- TiSn4S10 [C2/m], sheet, 1 layer: PBE+D3(BJ) theoretical band gap 0.67 eV
- In4Ga2P3As3 [P1], neutral arsenic-on-gallium antisite defect (As_Ga) (next to 1 As and 3 P), 24-atom cell: DFT (PBE) average outward relaxation of the first-neighbor shell around the defect 0.092 Å, maximum change in position of a host atom 0.159 Å
- ordered Mg0.5Zn0.5Te [R3m], gallium atom occupying a zinc lattice site (Ga_Zn) (site 1 of 2), 1 in 8: r2SCAN+D3(BJ)-ATM (remark: doubtful: the moment doesn't fit the electron count, so bands are partly filled on this k-mesh) total spin moment ms of the cell 0.596 μB, highest spin moment of any atom 0.139 μB
- wurtzite InP [P63mc], Cd substituting for In, 1 in 18: PBE+D3(BJ) theoretical maximum bandgap in the neighbourhood of the Fermi energy 0.616 eV, theoretical electronic gap between occupied and empty levels 0.000 eV [expt.: InP (P63mc): band gap 1.42 eV (nanostructure, 300 K, photoluminescence)]
- La3YO6 [P3m1], nitrogen atom occupying an oxygen lattice site (N_O) (site 4 of 6), 1 in 18: DFT (PBEsol) total spin moment ms of the cell 1 μB, highest spin moment of any atom 0.579 μB
- HfZrVN3 [P3m1]: PET-OMat-S (machine-learned potential) compression modulus 232 GPa
- WMo2S6 [Cm], sheet, 1 layer: MACE-MPA-0+D3(BJ) (machine-learned potential) formation energy -0.88 eV atom⁻¹
- Ba2LaTaO6 [R-3], neutral vacant barium site (Va_Ba), 30-atom cell: DFT (PBE) total spin moment ms of the cell 2 μB, highest spin moment of any atom 0.190 μB
- (11-20)-oriented ordered In0.5Ga0.5As surface [P3m1], 8.3 Å film: DFT (PBEsol) ionization energy 5.16 eV
- K2Zn2O3 [P2_1/c]: MACE-MPA-0 (machine-learned potential) average volume per atom 15.7 Å³ per atom
- GaAl5N6 [Cm], O substituting for N (site 2 of 6), 1 in 18: DFT (PBE) energy of substitution -0.38 eV
- InGaB2N4 [Pm]: DFT (PBE) one-third of the trace of the high-frequency dielectric tensor 6.327
- CuCdHf2O6 [R3]: DFT (PBE) theoretical band gap 0.00 eV
- CuPt-ordered GaP0.5As0.5 [R3m], aluminum atom occupying a gallium lattice site (Al_Ga) (next to 3 As and 1 P), 1 in 14: HSE06@PBE theoretical maximum bandgap in the neighbourhood of the Fermi energy 1.537 eV, theoretical electronic gap between occupied and empty levels 1.537 eV [expt.: undoped GaP0.5As0.5 (alloy, F-43m): band gap 2.0 eV (300 K)]
- AgAlTe2 [R-3m]: RPBE DOS near EF (about ±0.4 eV) 0.306 states/eV per atom
- GaAlP2 [R3m], neutral P vacancy (next to 3 Al and 1 Ga), 28-atom cell: DFT (PBE) total spin moment ms of the cell 0.999 μB, highest spin moment of any atom 0.192 μB